When cubic AgCu2Ru [F-43m, no. 216] is calculated with HSE06, the computed band gap Eg is 0.00 eV.
We ran r²SCAN on tetragonal AlFeMnMo [P4mm, no. 99] (remark: without LO-TO splitting) and found that its highest-frequency Γ mode without LO–TO splitting is 390 cm⁻¹.
Measurements on Ga2O3 (corundum, R-3c) find a density of 6.44 g/cm³ (calculated from unit cell). When Ga2O3 [Pbcn] is calculated with PBEsol, the unit-cell parameter a is 7.356 Å, the lattice parameter b is 5.013 Å, the c-axis lattice parameter is 5.122 Å, the calculated density is 6.592 g/cc and the mean nearest-neighbour distance is 1.942 Å.
In the lab, MgO (Fm-3m) shows a band gap of 7.8 eV. When tetragonal MgO [P4_2/mnm, no. 136] is calculated with HISS, the computed direct gap Eg,dir is 6.085 eV.
We ran LDA on tetragonal InAsO4 [I4_1/amd, no. 141] and found that its computed band gap Eg is 1.89 eV.
When cubic Au7Pd [Fm-3m, no. 225] is calculated with optB86b-vdW, the DOS within ~0.2 eV of EF is 0.315 states/eV per atom.
We ran vdW-DF-cx on Ba2Sb3AsBi2 [P1] (remark: doubtful: it includes the strain energy of another functional's geometry) and found that its E_f is -0.49 eV/atom.
When monoclinic Pb4CdMgS2Se4 [Cm, no. 8] is calculated with LDA (remark: doubtful), the me* is 0.25 m_e.